Computed values

Crystal	Symmetry	Case	Method	Remark	Calculated VBM–CBM gap [eV]	measured
ordered Ga0.5Al0.5N	P4/mmm	-	HSEsol	-	2.40	-
TaO2	Pa-3	using the RuO2 cell parameters	HSE	-	0.00	TaO2 (P42/mnm): band gap = 0.3 eV (film, spectroscopic ellipsometry)
SrBi2	Cmcm	using the CaBi2 cell parameters	BLYP	-	0.00	-
Sn2PbS3	P-3m1	-	LDA+SOC	-	0.17	-
Ca2Ag3Ga3	Pm	-3% biaxial strain in the (010) plane	vdW-DF2	-	0.00	-
WSeTe	P-6m2	under biaxial strain of -1% in the (0001) plane	DFT-LDA	-	0.72	-
ScGa2AlO6	R3	-	r²SCAN0	-	7.01	-
PtF2	P42/mnm	-	GGA-PBEsol	-	0.00	-
Fe5CoS6	P-3m1	on the lattice of Fe5CoSe6	GGA-PBE	-	0.00	-
Al2NP	P3m1	at p = 10 GPa	r²SCAN	-	0.00	-
CsLuScCAs	P4mm	-	GGA-PBEsol	-	0.53	-
W3MoO12	I4mm	at 12 GPa	RPBE	-	0.31	-
B1 SiC	-	uniaxial [111] strain of +1.2%	GFN1-xTB (tight binding)	-	3.05	unstrained SiC (α (wurtzite), P63mc): band gap = 3.3 eV (indirect)
MnFe5Se6	P-3m1	+2.4% equibiaxial strain in (0001), other strain components zero	DFT-LDA	-	0.00	-
ordered Cd0.4Zn0.6S0.8Se0.2	R3m	-	HSEsol	-	2.21	-
CO2	P6422	-	GGA-PBEsol	doubtful	6.17	-